DFT results

EuAuGe in P-6m2; DFT-r2SCAN; atomic volume: 22.8 Å^3/atom; vs measured: EuAuGe (Imm2): volume 22.27 Å³/atom (diffraction)
Mg2LaZn2 in Fmmm; PET-OMat-S (machine-learned potential); atomic volume: 23.2 Å^3/atom
MgCdS$_{2}$ in Pc; optPBE-vdW; atomic volume: 23.6 Å^3/atom
AgSn$_{5}$ in Cmmm; PET-OMat-S (machine-learned potential); atomic volume: 26.1 Å^3/atom
Nb$_{2}$IrPt$_{5}$ in I4/mmm, -3% [100] uniaxial strain; DFT-PBEsol; atomic volume: 15.1 Å^3/atom
AgAuHgSiSeTe3 in P1; PET-OMAD-S (machine-learned potential); atomic volume: 28.5 Å^3/atom
ScZn$_{3}$GaO$_{6}$ in R3m; DFT (LDA); atomic volume: 11.1 Å^3/atom
LiMgSc2Pt2 in P-1; HISS+SOC; atomic volume: 17.7 Å^3/atom
CoPt2Pd2 in I4mm; SevenNet-l3i5 (machine-learned potential); atomic volume: 14.7 Å^3/atom
PtAu3 in C2/m; DFT-HSE06; atomic volume: 16.9 Å^3/atom
NbAlC in P4/nmm; TM; atomic volume: 12.9 Å^3/atom
BaGa$_{2}$O$_{4}$ in P6$_{3}$22; DFT-HSE06; atomic volume: 16.0 Å^3/atom